Computed values

When RuF2Cl2 [Cmmm] (on the lattice of RuF2Br2) is calculated with DFT-LDA, the magnetic moment per atom is 0.39 Bohr magnetons per atom.

We ran HSE06 hybrid DFT on Nb$_{2}$Mg$_{4}$Se$_{9}$ [P6$_{3}$/m] and found that its calculated minimum vertical band gap is 1.821 eV.

We ran r2SCAN meta-GGA on Bi$_{2}$SrS$_{6}$ [P-31m] and found that its E$_{form}$ is -0.39 eV atom⁻¹.

When TaHfBa$_{2}$O$_{6}$ [P4/mmm] is calculated with MS-PBEl, the DOS near E$_{F}$ (about ±0.2 eV) is 0.242 states/eV per atom.

We ran DFT-LDA on Cu$_{3}$AuPd [C2/c] (remark: doubtful: it includes the strain energy of another functional's geometry) and found that its E$_{form}$ is -0.06 eV atom⁻¹.

We ran DFT (PBEsol) on W$_{5}$NbTa$_{4}$ [P4/mmm] and found that its elastic stiffness c33 is 386.6 GPa, its elastic stiffness c44 is 73.84 GPa, its Poisson's ratio (Hill) is 0.360, its isotropic aggregate V$_{P}$ is 4.596 km/s, its v$_{t}$ (polycrystal) is 2.151 km/s and its Debye temperature from elastic constants is 283.3 K.

When NpSn3 [P4/mmm] is calculated with DFT (PBEsol), the calculated bandgap is 0.00 eV. Experiment gives NpSn3 (Pm-3m) a band gap of 0 eV (a metal, no gap).

When L10 GaMn (+1% uniaxial strain along [110]) is calculated with PBEsol+DMFT (remark: not the ground state), the maximum PM-phase persistent d-shell moment is 2.393 μ_B and the instantaneous d-shell moment (maximum over sites) is 2.861 μ_B.

When CdPbSn$_{2}$S$_{4}$ [Cmmm] is calculated with DFT (PBEsol), the lowest q = 0 optical phonon frequency ν$_{opt}$ (minus sign if imaginary) is 38.16 cm-1.

We ran r2SCAN+D3(BJ) on β-KrF2 [P42/mnm] (at 8 GPa) and found that its electron effective mass is 0.77 m0.

When GaBPAs [Pmm2] is calculated with DFT (PBEsol), the V/N is 16.6 Å³ per atom.

When RhIr$_{2}$Te$_{8}$ [P-1] is calculated with r2SCAN meta-GGA, the E$_{form}$ is -0.34 eV atom⁻¹.

We ran PBE0 on Mg2CuScS4 [I-42m] and found that its V/N is 22.0 Å³ per atom.

When CrNi2Al [P42/mmc] is calculated with DFT (PBEsol), the V/N is 11.7 Å³ per atom.

We ran PET-OMat-S (machine-learned potential) on Mn2Ni2PdCu [I4/mmm] (I4/mmm order with 56% unlike pairs) and found that its configurational energy relative to the ordered I4/mmm structure containing 67% unlike pairs is 4.136 meV atom⁻¹.

When PbZnSeTe [P3m1] is calculated with PBEsol+D3(BJ), the electron effective mass is 0.42 m0.

When Sn$_{3}$ZrLu$_{4}$O$_{14}$ [R-3m] is calculated with r2SCAN meta-GGA, the harmonic average of the effective mass of holes over crystal directions is 1.106 m0.

When CsNiBr3 [P63/mmc] is calculated with mBEEF, the maximum local spin moment is 1.540 μ_B.

When ZnSnEu$_{3}$Te$_{5}$ [R3m] (-1.5% biaxial strain in the (0001) plane) is calculated with r2SCAN meta-GGA, the maximum local spin moment is 6.929 μ_B, the strain-induced change in total energy is 2.914 meV atom⁻¹ and the ⟨σ$_{∥}$⟩ (tension positive) is -0.959 GPa.

When Pb2AlNbO6 [Fm-3m] is calculated with DFT (PBEsol), the elastic stiffness c44 is 107.9 GPa, the Poisson's ratio (Hill) is 0.280, the isotropic aggregate V$_{P}$ is 5.983 km/s, the v$_{t}$ (polycrystal) is 3.307 km/s and the Debye temperature from elastic constants is 479.6 K.

When MnTl$_{2}$SiS$_{4}$ [I-42m] (on the lattice of Tl2MnSiSe4) is calculated with DFT (PBEsol), the maximum local spin moment is 4.221 μ_B.

We ran HSE06 hybrid DFT on SiGe [P-6m2] (+0.75% biaxial strain in the (10-10) plane) and found that its c-axis length is 12.94 Å, its ρ is 3.880 g/cm3, its average nearest-neighbor distance is 2.395 Å, its d$_{min}$(Ge–first shell) is 2.399 Å, its maximum distance from Ge to its first-shell neighbors is 2.490 Å and its out-of-plane strain normal to (10-10) is -0.321 %.

We ran DFT (PBEsol) on cadmium monoxide (CdO) [P6$_{3}$mc] and found that its V/N is 16.3 Å³ per atom. In experiments on CdO (Fm-3m), the volume is 12.95 Å³/atom (diffraction).

We ran r2SCAN meta-GGA on GaBN2 [R3m] and found that its V/N is 8.6 Å³ per atom.

We ran DFT (PBEsol) on Ni$_{2}$Ca$_{2}$O$_{5}$ [P4/mmm] and found that its DOS near E$_{F}$ (about ±0.2 eV) is 0.651 states/eV per atom, its modulus of rigidity (Hill average) is 45.05 GPa, its Hill Young's modulus E$_{H}$ is 123.0 GPa, its elastic stiffness c11 is 254.1 GPa, its elastic stiffness c12 is 197.6 GPa and its elastic stiffness c13 is 83.46 GPa.

We ran MACE-MPA-0 (machine-learned potential) on Fe$_{4}$PdCo$_{2}$ [I4mm] (-1.6% biaxial strain in the (110) plane) and found that its V/N is 12.1 Å³ per atom.

When 87R-SiC [R3m] (-1.2% biaxial strain in the (11-20) plane) is calculated with PET-OMat-S+D3(BJ) (machine-learned potential), the strain-induced change in total energy is 5.291 meV atom⁻¹ and the ⟨σ$_{∥}$⟩ (tension positive) is -6.893 GPa.

When Ba2Pb2As2O [I4/mmm] is calculated with DFT (PBEsol), the V/N is 28.3 Å³ per atom.

We ran DD-PBE0 on Be$_{2}$SrNa$_{2}$F$_{8}$ [R-3m] (+1.2% shear strain between [11-20] and [1-100]) and found that its calculated bandgap is 13.05 eV.

When BiAg$_{6}$Au$_{2}$ [Immm] (+1.5% shear strain between [100] and [001]) is calculated with r2SCAN meta-GGA (remark: doubtful), the DOS near E$_{F}$ (about ±0.2 eV) is 0.245 states/eV per atom.

We ran HSE12 on wurtzite HgTe [P63mc] and found that its calculated bandgap is 0.18 eV. In experiments on HgTe (F-43m), the band gap is 0 eV (a semimetal, at an unstated temperature).

When Zn2VSe4 [I-4] (+1.2% biaxial strain in the (001) plane) is calculated with r2SCAN meta-GGA, the V/N is 24.5 Å³ per atom.